Within PBEsol, monoclinic Ba2Ir3O8 in C2/m, No. 12 ((001) in-plane biaxial strain of +1.2%) is found to have an energy relative to the unstrained cell of 1.874 meV/atom and a mean in-plane stress, positive in tension of 1.875 GPa.
cubic Mn3As in Pm-3n, No. 223 was studied in PBEsol, where its elastic constant C44 equals 65.94 GPa, its largest spin moment on one atom equals 1.109 μB, its Poisson's ratio (Hill average) equals 0.387, its longitudinal speed of sound in a polycrystal equals 5.590 km/s, its transverse speed of sound in a polycrystal equals 2.400 km/s and its elastic Debye temperature equals 360.5 K.
Within PBEsol+DMFT, trigonal Ca2CoZnO2S2 in P3m1, No. 156 is found to have a calculated band gap of 3.2 eV.
Within WC, cubic TiCrIrZn in F-43m, No. 216 (under uniaxial strain of -2% in the [001] direction) is found to have a calculated band gap of 0.0 eV.
orthorhombic Zr3AlSe in Cmcm, No. 63 was studied in OFR2, where its density of states within about 0.2 eV of the Fermi level equals 0.637 states/eV per atom.
trigonal Ga8Se5S3 in P3m1, No. 156 was studied in DD-r²SCANH, where its calculated band gap equals 2.4 eV.
orthorhombic CoPtSi2 in Pmc21, No. 26 was studied in PBEsol, where its energy of formation equals -0.7 eV per atom.
Within PBEsol, orthorhombic CsNaTa2O6 in Amm2, No. 38 is found to have an energy of formation of -2.6 eV per atom.
Within rVV10, He in Fm-3m (at 4 GPa) is found to have a bulk modulus of 18 GPa.
tetragonal Ba2AgTl4Al3 in P-4m2, No. 115 was studied in HSEsol (remark: without LO-TO splitting), where its top optical phonon equals 261 cm⁻¹.
monoclinic Pb3SnS4 in C2/m, No. 12 (C2/m atomic arrangement with 46% mixed pairs) was studied in r2SCAN (remark: doubtful: the gap is so narrow that the bands may be crossed or inverted), where its calculated band gap equals 0.1 eV.
hexagonal YMn3Ni2 in P6/mmm, No. 191 was studied in PET-OMat-S (machine-learned potential) (remark: not the ground state), where its lowest optical phonon at the zone centre (negative if imaginary) equals 111.8 cm⁻¹.
orthorhombic Nb2MoIr3Co6 in Pmmm, No. 47 ((001) in-plane biaxial strain of -2.4%) was studied in PBEsol, where its longest distance from Nb to its first shell of neighbours equals 2.697 Å and its strain normal to the (001) plane equals 2.285 %.
Within PBEsol, monoclinic Pt4MgGa5 in Cm, No. 8 ([001] axis strained by +2%, remaining dimensions unchanged) is found to have a density of states within about 0.2 eV of the Fermi level of 0.269 states/eV per atom, an energy relative to the unstrained cell of 4.060 meV/atom and a uniaxial stress, positive in tension of 3.850 GPa.
Within HSE06+D3(BJ), trigonal VSeTe in P-3m1, No. 164 is found to have a calculated band gap of 0.0 eV.
tetragonal Nb2TaN3 in I4/mmm, No. 139 was studied in PBEsol, where its density of states within about 0.2 eV of the Fermi level equals 0.446 states/eV per atom.
In experiments on unstrained C10H7N3 (P-1), the volume is 10.56 Å³/atom (293 K, diffraction). triclinic C10H7N3 in P-1, No. 2 ((010) in-plane biaxial strain of +1.2%) was studied in r²SCAN+D3(BJ), where its volume equals 10 Å³ per atom.
Sc4TiCd5 in P4/mmm (-0.5% biaxial strain in the (110) plane) was studied in PBEsol, where its strain normal to the (110) plane equals 0.301 %.
Within HSE06, hexagonal Sc6AgTeSe in P-62m, No. 189 is found to have a calculated band gap of 0.0 eV.
Experimentally, ZnS (F-43m) has a highest zone-centre phonon of 277 cm⁻¹ (Raman scattering at room temperature). 6H-ZnS in P63mc, No. 186 was studied in PBEsol (remark: without LO-TO splitting), where its top optical phonon equals 338 cm⁻¹.
tetragonal FeTi2Ga2 in P4/mbm, No. 127 (biaxially strained by +3% in the (001) plane, cell otherwise fixed) was studied in r2SCAN (remark: doubtful), where its density of states within about 0.2 eV of the Fermi level equals 0.650 states/eV per atom, its spin polarisation near the Fermi level equals 10.63 %, its largest spin moment on one atom equals 2.877 μB, its energy relative to the unstrained cell equals 20.51 meV/atom and its mean in-plane stress, positive in tension equals 7.166 GPa.
LaCuAg3Si2 in Amm2 was studied in SevenNet-l3i5 (machine-learned potential), where its energy of formation equals -0.3 eV per atom.
orthorhombic ScAgHfSe4 in Imma, No. 74 was studied in HSE06, where its calculated band gap equals 1.1 eV.
When unstrained TiO2 (anatase, I41/amd) is measured, the smallest direct gap is 3.98 eV (experiment quoted from earlier work). Within SCAN, anatase TiO2 in I41/amd (+2.25% shear strain between [001] and [110]) is found to have a calculated smallest direct gap of 2.940 eV.